DFT results

Q: What does DFT (r2SCAN) give for Cr₂MoS₆ [C2/m]?
A: The net magnetic moment μ is 0.35 μ_B/atom.

Q: What does DFT-PBE give for the (001) facet of MnFeGe₂ [P2₁] (slab thickness = 4.7 Å)?
A: The net magnetic moment μ is 1.19 μ_B/atom.

Task: estimate the DFT (LDA) result for the (010) facet of CoFe [Cmmm] (slab thickness = 6.0 Å).
Answer: net magnetic moment μ 2.27 μ_B/atom

Task: estimate the DFT (r2SCAN) result for Fe₃Co₂Ni [P2/m].
Answer: net magnetic moment μ 2.17 μ_B/atom

Q: What does HSEsol give for a (100) surface slab of lithium vanadium oxyfluoride (Li₂VO₂F) (roughly 9 angstroms thick, using the ordered phase's crystallographic axes, outermost vanadium atoms replaced by nickel)?
A: The net magnetic moment μ is 0.25 μ_B/atom.

Task: estimate the DFT (r2SCAN) result for YFePt₄ [P6̄m2].
Answer: net magnetic moment μ 0.58 μ_B/atom

Q: What does DFT-PBEsol give for CoCu3 [Pmmm]?
A: The net magnetic moment μ is 0.38 μ_B/atom.

Task: estimate the DFT-PBEsol result for the (110) surface of Fe3Si [Fm-3m] (4.0 Å film).
Answer: net magnetic moment μ 1.70 μ_B/atom

Task: estimate the TPSS result for H4MnO2BrCl [Cm].
Answer: net magnetic moment μ 0.56 μ_B/atom

Q: What does DFT-PBEsol give for L12 Ni3Fe [Pm-3m]?
A: The net magnetic moment μ is 1.22 μ_B/atom.
In the lab, it shows a saturation moment per atom of 1.183 μB (magnetic induction).

Q: What does PBE+D3(BJ) give for a free-standing 2D crystal of VPBr [P6₃mc] (1-layer)?
A: The net magnetic moment μ is 0.15 μ_B/atom.

Task: estimate the WC result for a (010) surface slab of iron diantimonide (FeSb₂) (thickness ≈ 10 Å).
Answer: net magnetic moment μ 0.49 μ_B/atom

Q: What does DFT-PBE give for the (001) facet of Mn₂Fe₃ [Immm] (slab thickness = 18.8 Å) (remark: doubtful)?
A: The net magnetic moment μ is 0.44 μ_B/atom.

Task: estimate the DFT-PBE result for the (110) facet of nickel (Ni) (slab thickness = 6.1 Å).
Answer: net magnetic moment μ 0.69 μ_B/atom

Task: estimate the DFT-PBE result for the (010) facet of TiRuO₄ [Cmmm] (slab thickness = 13.3 Å).
Answer: net magnetic moment μ 0.22 μ_B/atom

Task: estimate the DFT-PBEsol result for a (111) film of Pd (about 11 Å thick, with Ni for the outermost Pd).
Answer: net magnetic moment μ 0.53 μ_B/atom